DFT results

formula  symmetry  case  experiment  theory  average volume per atom [Å³/atom]
alpha-SnO  P4/nmm  +1.6% biaxial strain in the (001) plane  unstrained SnO (P4/nmm): volume 17.48 Å³/atom (diffraction)  PBE+D3(BJ)  17.8
rhombohedral ZrGeN₂  R3̄m, No. 166  -  -  DFT (PBEsol)  12.6
monoclinic Sn₄Ni₃  C2/m, No. 12  -  volume 17.86 Å³/atom (diffraction)  SevenNet-0 (machine-learned potential)  18.3
CuAuGe2  Pmn21  -  -  PET-OMat-S (machine-learned potential)  18.2